First-principles data

| formula | space group | case | functional | remark | result | measured |
|---|---|---|---|---|---|---|
| Mg$_2$SnSiN$_4$ | No. 39 | - | r2SCAN | - | volume 12.2 Å³ per atom | - |
| GdRu$_2$Si$_2$ | No. 139 | - | PBEsol | - | density of states within about 0.2 eV of the Fermi level 0.541 states/eV per atom; spin polarisation near the Fermi level -10.84 %; largest spin moment on one atom 6.813 μB | ordered moment = 6.98 μB (tetragonal ThCr2Si2-type, for Gd, 5 K, neutron powder diffraction) |
| LaPtAl | No. 12 | - | OFR2 | - | density of states within about 0.2 eV of the Fermi level 0.594 states/eV per atom | - |
| LaCdGa | No. 194 | - | PET-OMat-S (machine-learned potential) | - | shear modulus (Hill average) 32.64 GPa; Young's modulus (Hill average) 81.33 GPa; elastic constant C11 111.0 GPa; elastic constant C12 33.38 GPa; elastic constant C13 35.25 GPa; elastic constant C33 65.11 GPa | - |
| NiCu$_6$ | No. 166 | - | LDA | - | density of states within about 0.2 eV of the Fermi level 0.373 states/eV per atom | - |
| Sc2GaSb | Cmcm | -2.4% uniaxial strain along [001] | SOGGA | - | theoretical band gap 0.00 eV | - |
| Ag$_2$HfTeO$_6$ | No. 146 | - | PBEsol | - | formation energy -1.49 eV per atom | - |
| Ga$_4$Al$_2$PSb$_5$ | No. 156 | under uniaxial strain of +2.25% in the [1$\bar{1}$00] direction | PBEsol | - | energy relative to the unstrained cell 3.242 meV/atom; uniaxial stress, positive in tension 1.851 GPa | - |
| C2H4N2S2 | P21/c | - | LDA | - | theoretical smallest direct gap 2.191 eV | - |
| Co$_2$PtNi$_2$Al$_5$ | No. 123 | - | MACE-MPA-0 (machine-learned potential) | - | energy relative to the P4mm order with 9% unlike pairs -2.423 meV/atom | - |
| Fe$_6$InSb | No. 123 | +3.6% biaxial (001) strain at constant perpendicular cell length | LDA | - | density of states within about 0.2 eV of the Fermi level 1.056 states/eV per atom; spin polarisation near the Fermi level -51.96 %; largest spin moment on one atom 2.390 μB; magnetocrystalline anisotropy (positive for an easy axis) -0.056 meV/atom; magnetocrystalline anisotropy per volume (positive for an easy axis) -0.660 MJ/m³; orbital moment of the most magnetic element 0.069 μB | - |
| Pd$_2$PtCd$_2$S$_8$ | No. 12 | - | rSCAN | doubtful: it includes the strain energy of another functional's geometry | formation energy -0.36 eV per atom | - |
| GdAgS2 | R-3m | - | MACE-MPA-0 (machine-learned potential) | - | formation energy -1.29 eV per atom | - |
| CaNi$_3$Si$_2$ | No. 191 | -2% isotropic strain within the (10$\bar{1}$0) plane | WC | - | density of states within about 0.2 eV of the Fermi level 0.607 states/eV per atom | - |
| Nb$_2$Mn$_3$Rh | No. 194 | - | HSE06 | - | density of states within about 0.4 eV of the Fermi level 0.589 states/eV per atom | - |
| Mg5Cd | Amm2 | on the lattice of Mg5In | r2SCAN+SOC | - | theoretical band gap 0.00 eV | - |
| SnPt$_2$S$_3$Se$_3$ | No. 8 | - | rev-vdW-DF2 | - | volume 22.0 Å³ per atom | - |
| magnesium germanium diarsenide (MgGeAs$_2$) | No. 115 | - | PBEsol | - | density of states within about 0.2 eV of the Fermi level 0.177 states/eV per atom; mean Fermi velocity 2.912 10⁵ m/s; shear modulus (Hill average) 19.76 GPa; Young's modulus (Hill average) 53.04 GPa; elastic constant C11 87.80 GPa; elastic constant C12 31.73 GPa | - |
| Sn$_4$Ga$_2$S | No. 12 | - | PET-OMat-S (machine-learned potential) | - | shear modulus (Hill average) 10.52 GPa; Young's modulus (Hill average) 28.93 GPa; Poisson's ratio (Hill average) 0.375; longitudinal speed of sound in a polycrystal 2.908 km/s; transverse speed of sound in a polycrystal 1.301 km/s; elastic Debye temperature 150.1 K | - |
| AgCdGaTe3 | Cm | Cm order with 57% unlike pairs | PET-OMAD-S+D3(BJ) (machine-learned potential) | - | volume 30.3 Å³ per atom | - |
| CoIr$_3$ | No. 221 | - | PBEsol+DMFT | - | largest lasting moment of a d shell in the paramagnet 0.387 μB; largest instantaneous moment of a d shell 1.526 μB; mass enhancement of the quasiparticles 1.207 | - |
| SrCu$_2$O$_2$ | No. 141 | - | HSE06 | - | theoretical band gap 3.28 eV | band gap = 3.3 eV (tetragonal, direct) |
| Sb$_2$Se$_2$Te | No. 166 | external pressure of 0.5 GPa | mTASK | - | theoretical smallest direct gap 1.008 eV | - |
| δ′-niobium(III) nitride | - | under uniaxial strain of +1.5% in the [11$\bar{2}$0] direction | PBEsol+DMFT | - | largest lasting moment of a d shell in the paramagnet 0.045 μB; largest instantaneous moment of a d shell 1.566 μB; mass enhancement of the quasiparticles 1.077 | - |